Pb2ScNbO6 (P4/mmm)
functional: revTPSS
theoretical energy gap: 1.35 eV
measured: Pb2ScNbO6 (alloy, Pm-3m): band gap 3.2 eV (optical absorption edge)

MnP-type iron arsenide, under biaxial strain of -2.4% in the (010) plane
functional: GGA-PBE
theoretical energy gap: 0.00 eV
measured: unstrained FeAs (Pnma): band gap 0 eV (metallic, no gap)

tetragonal Y2ScInN4 (I4/mmm), +2% biaxial strain in (110), no Poisson relaxation
functional: PBE0
theoretical energy gap: 1.66 eV

La2O2Se (P-3m1), -1% uniaxial strain along [0001]
functional: LDA
theoretical energy gap: 2.33 eV

trigonal Ga5AlN6 (P3m1), under biaxial strain of -3.6% in the (10-10) plane
functional: HSE06@PBE
theoretical energy gap: 3.46 eV

trigonal Cd2HgSe3 (P3m1)
functional: B3LYP
theoretical energy gap: 0.99 eV

tetragonal Re2B (I4/mcm)
functional: SCAN
theoretical energy gap: 0.00 eV
measured: Re2B (hexagonal): band gap 0 eV (a metal, no gap)

Mg5CdO6 (C2/m), +0.75% biaxial strain in the (001) plane
functional: GGA-PBEsol
theoretical energy gap: 2.78 eV

2H-silicon carbide (P6_3mc)
functional: GGA-PBE
theoretical energy gap: 2.30 eV
measured: band gap 3.3 eV (2H, 298 K, indirect, approximate)

hexagonal HfO2 (hafnium dioxide) (P6_422), at p = 4 GPa
functional: HSE06@PBE
theoretical energy gap: 6.04 eV
measured: HfO2 (phase not stated): band gap 5.6 eV (approximate, gate dielectric)

2H-Si0.5Ge0.5
functional: r²SCAN
theoretical energy gap: 0.66 eV
measured: Si0.5Ge0.5 (alloy, amorphous): optical gap 1.45 eV (film, hydrogenated a-Si,Ge:H, about 50 at.% Ge, glow discharge, Tauc plot)

tetragonal ZrO2 (zirconium oxide) (P4_2/mnm), at the lattice parameters of TiO2
functional: revPBE
theoretical energy gap: 3.99 eV
measured: unstrained ZrO2 (phase not stated): band gap 5.8 eV

hexagonal MoWS2Se2 (P-6m2)
functional: HSE
theoretical energy gap: 1.32 eV
measured: MoWS2Se2 (alloy, P63/mmc): optical gap 1.74 eV (nanostructure, UV-Vis absorbance)

Al3B5As8 (P3m1)
functional: PBE+D3
theoretical energy gap: 0.00 eV

tetragonal LiVF4 (I4_1md), under biaxial strain of +3.6% in the (100) plane
functional: GGA-PBE
theoretical energy gap: 0.00 eV

orthorhombic Pb2SnSeTe2 (Imm2)
functional: PBEsol0
theoretical energy gap: 1.10 eV

monoclinic ordered Sn0.4Si0.6O2 (C2)
functional: AM05
theoretical energy gap: 3.23 eV

8H-zinc(II) sulfide (P6_3mc), -0.75% uniaxial strain parallel to [0001]
functional: HSE06@PBE
theoretical energy gap: 3.18 eV
measured: unstrained ZnS (8H, P63mc): band gap 3.83 eV

SnO (stannous oxide), 2D sheet, uniaxial strain εxx = +0.5%, x ∥ shortest lattice vector
functional: GGA-PBEsol
theoretical energy gap: 2.99 eV

WMoS4 (P-6m2)
functional: r²SCAN+D3(BJ)
theoretical energy gap: 0.98 eV
measured: WMoS4 (alloy, P63/mmc): band gap 1.4 eV (photoluminescence at ambient conditions)

monoclinic La2ScLuO6 (Pm), at the lattice parameters of La2YLuO6
functional: r²SCAN
theoretical energy gap: 4.28 eV

trigonal ScYN2 (P3m1)
functional: HSE
theoretical energy gap: 2.26 eV

SrCaSi (Pnma)
functional: r²SCAN
theoretical energy gap: 0.68 eV

baddeleyite-type NbNO, +3% biaxial strain in (001), no Poisson relaxation
functional: r²SCAN+rVV10
theoretical energy gap: 1.95 eV
measured: NbNO (P21/c): optical gap 2.1 eV (at an unstated temperature, on a film)